Ti-W-Ni compound Ti<sub>2</sub>W<sub>3</sub>Ni (#5), at 8 gigapascals; HSE06; volume: 14.8 Å3/atom
Zr4P3O (Cmmm); r2SCAN; volume: 16.9 Å3/atom
Fe-Co compound FeCo<sub>5</sub> (#65); EAM (force field); volume: 11.2 Å3/atom
lanthanum iron gallium carbide (La<sub>2</sub>FeGaC) (#123); PET-OMat-S (machine-learned potential); volume: 21.3 Å3/atom
Mg-Ir-Ni-In compound Mg<sub>4</sub>IrNiIn<sub>2</sub> (#187); optB88-vdW; volume: 19.3 Å3/atom
hafnium zirconium tin oxide (HfZr<sub>3</sub>SnO<sub>10</sub>) (#160); r2SCAN; volume: 10.9 Å3/atom
Ta-Ti-V-Mo compound TaTiVMo<sub>5</sub> (#107); optPBE-vdW; volume: 15.8 Å3/atom
KGaBr6 (P1), -3% uniaxial strain along [001]; PBEsol; volume: 36.7 Å3/atom
Np-Ru compound NpRu<sub>2</sub> (#227); rVV10 (remark: doubtful); volume: 18.0 Å3/atom [experiment: volume 17.20 Å³/atom (diffraction)]
cesium rubidium rhodium oxide (CsRb<sub>2</sub>RhO<sub>4</sub>) (#119), -3% axial strain in the [001] direction; r2SCAN; volume: 20.3 Å3/atom
gold copper sulfide (AuCuS) (#63); r2SCAN; volume: 18.5 Å3/atom
CoSi<sub>2</sub> (cobalt disilicide) (#140); GFN1-xTB (tight binding); volume: 13.1 Å3/atom [experiment: CoSi2 (Fm-3m): volume 12.87 Å³/atom (diffraction)]
NbTa<sub>2</sub>SbO<sub>10</sub> (#8); PET-OMat-S (machine-learned potential); volume: 14.2 Å3/atom
La2Ir3RhGe4 (P-4m2), at 5 GPa; r2SCAN; volume: 18.2 Å3/atom
CaLa2IrO6 (R-3); r2SCAN; volume: 13.7 Å3/atom
scandium rhodium silicide (ScRhSi) (#62); HSE06; volume: 15.8 Å3/atom